Calculated properties

- trigonal CuZnS<sub>2</sub> (No. 156), under +2% of biaxial strain in the (0001) plane: WC electronic DOS in a window of about ±0.4 eV centered on the Fermi energy 0.510 states/eV per atom
- ZrAl3 (C2/m): DFT (r2SCAN) electronic DOS in a window of about ±0.4 eV centered on the Fermi energy 0.243 states/eV per atom
- rhombohedral phosphorus: PBE+D3(BJ) electronic DOS in a window of about ±0.4 eV centered on the Fermi energy 0.180 states/eV per atom
- CaGa2 (P63/mmc), neutral Ca vacancy, 24-atom cell: DFT-PBE electronic DOS in a window of about ±0.4 eV centered on the Fermi energy 0.253 states/eV per atom
- GeGaSbTe<sub>4</sub>, tin-for-germanium substitution in a sheet, 1 in 4: DFT-PBE electronic DOS in a window of about ±0.4 eV centered on the Fermi energy 0.413 states/eV per atom
- monoclinic Ge<sub>3</sub>Sb<sub>2</sub>Se<sub>6</sub> (No. 8), cadmium-for-antimony substitution (site 1 of 2), 1 in 6: rVV10 electronic DOS in a window of about ±0.4 eV centered on the Fermi energy 0.136 states/eV per atom
- TiWAl2Sn2 (Cc): WC electronic DOS in a window of about ±0.4 eV centered on the Fermi energy 0.544 states/eV per atom
- trigonal cobalt(II) selenide (No. 164): DFT-PBEsol electronic DOS in a window of about ±0.4 eV centered on the Fermi energy 0.923 states/eV per atom
- monoclinic Cd<sub>3</sub>MnZn<sub>2</sub>O<sub>6</sub> (No. 8): DFT-PBE electronic DOS in a window of about ±0.4 eV centered on the Fermi energy 0.113 states/eV per atom, spin polarisation near the Fermi level 63.84 %, largest on-site spin moment 4.216 μ_B, mixing enthalpy with respect to Cm CdZnO<sub>2</sub> and Cm CdMnO<sub>2</sub> -9.787 meV/atom
- orthorhombic PtNiSi<sub>2</sub> (No. 31), cobalt-for-nickel substitution, 1 in 8: DFT (r2SCAN) electronic DOS in a window of about ±0.4 eV centered on the Fermi energy 0.270 states/eV per atom
- cubic ScTi<sub>3</sub>N<sub>4</sub> (No. 221): revPBE electronic DOS in a window of about ±0.4 eV centered on the Fermi energy 0.397 states/eV per atom
- rhombohedral CoNiAl<sub>3</sub> (No. 160): DFT (r2SCAN) electronic DOS in a window of about ±0.4 eV centered on the Fermi energy 0.623 states/eV per atom, spin polarisation near the Fermi level -38.13 %, largest on-site spin moment 1.686 μ_B
- ZrTiN2 (P4/mmm): WC electronic DOS in a window of about ±0.4 eV centered on the Fermi energy 0.410 states/eV per atom
- GaB5P3As3 (P3m1): DFT (r2SCAN) electronic DOS in a window of about ±0.4 eV centered on the Fermi energy 0.115 states/eV per atom
- B2 MgAg: revTPSS (remark: doubtful: the average over energy may be far from the value at the Fermi level itself, and can even change the other way) electronic DOS in a window of about ±0.4 eV centered on the Fermi energy 0.292 states/eV per atom
- rhombohedral PtCuAl<sub>4</sub> (No. 166): SCAN electronic DOS in a window of about ±0.4 eV centered on the Fermi energy 0.336 states/eV per atom
- rhombohedral Ta<sub>2</sub>W<sub>2</sub>Mo (No. 160), silver-for-molybdenum substitution, 1 in 7: revPBE electronic DOS in a window of about ±0.4 eV centered on the Fermi energy 0.582 states/eV per atom
- orthorhombic TaWSi<sub>4</sub> (No. 65), neutral tantalum vacancy, 36-atom cell: DFT (r2SCAN) electronic DOS in a window of about ±0.4 eV centered on the Fermi energy 0.267 states/eV per atom
- tetragonal scandium trialuminide (No. 123), germanium-for-aluminum substitution (site 1 of 2), under -1.5% of biaxial strain in the (001) plane, 8.33% Ge: DFT-PBE electronic DOS in a window of about ±0.4 eV centered on the Fermi energy 0.349 states/eV per atom
- trigonal Ga<sub>2</sub>NP (No. 156): AM05 electronic DOS in a window of about ±0.4 eV centered on the Fermi energy 0.067 states/eV per atom
- cubic GeFe<sub>2</sub>O<sub>4</sub> (No. 227): DFT (r2SCAN) electronic DOS in a window of about ±0.4 eV centered on the Fermi energy 0.381 states/eV per atom, spin polarisation near the Fermi level -98.49 %, largest on-site spin moment 3.631 μ_B [expt.: ordered moment 3 μB (for Fe, give or take 0.1, in a non-coplanar order with six propagation vectors, by neutron diffraction, on a single crystal)]
- InGaAsSb (R3m), under +1.5% of biaxial strain in the (0001) plane (on the ordered crystal's own axes): DFT (LDA) electronic DOS in a window of about ±0.4 eV centered on the Fermi energy 0.122 states/eV per atom
- MoReS3Se (P3m1), Sb substituting for Se, 1 in 4: r2SCAN+D3(BJ)-ATM+SOC (remark: doubtful: the cells may differ in a second way, such as a distortion that only some of them made, so their differences needn't come from the stated change) electronic DOS in a window of about ±0.4 eV centered on the Fermi energy 0.251 states/eV per atom
- cubic Li<sub>2</sub>CdPb (No. 225), magnesium-for-cadmium substitution, 1 in 8: PBE+D3(BJ) (remark: doubtful) electronic DOS in a window of about ±0.4 eV centered on the Fermi energy 0.260 states/eV per atom
- beta-tin silicon (No. 141): WC electronic DOS in a window of about ±0.4 eV centered on the Fermi energy 0.351 states/eV per atom
- rhombohedral HfTiC<sub>2</sub> (No. 166), niobium-for-hafnium substitution, 25% Nb: RPBE electronic DOS in a window of about ±0.4 eV centered on the Fermi energy 0.189 states/eV per atom
- TiCoGe (P-62m): DFT-PBE electronic DOS in a window of about ±0.4 eV centered on the Fermi energy 0.808 states/eV per atom, spin polarisation near the Fermi level 4.95 %, largest on-site spin moment 0.292 μ_B
- trigonal Hf<sub>3</sub>SSe<sub>4</sub>Te (No. 156), neutral selenium vacancy (site 2 of 4), 36-atom cell: optB88-vdW electronic DOS in a window of about ±0.4 eV centered on the Fermi energy 0.290 states/eV per atom
- quaternary Heusler MnCoNiSn (F-43m): DFT (LDA) electronic DOS in a window of about ±0.4 eV centered on the Fermi energy 0.827 states/eV per atom, spin polarisation near the Fermi level -30.36 %, largest on-site spin moment 3.277 μ_B
- tetragonal IrPtO<sub>4</sub> (No. 113): DFT-PBE electronic DOS in a window of about ±0.4 eV centered on the Fermi energy 0.546 states/eV per atom
- hexagonal NaPt<sub>3</sub>B (No. 191), neutral boron vacancy, 30-atom cell: WC electronic DOS in a window of about ±0.4 eV centered on the Fermi energy 0.359 states/eV per atom
- cubic WSi<sub>3</sub>C<sub>4</sub> (No. 215): DFT (r2SCAN) electronic DOS in a window of about ±0.4 eV centered on the Fermi energy 0.493 states/eV per atom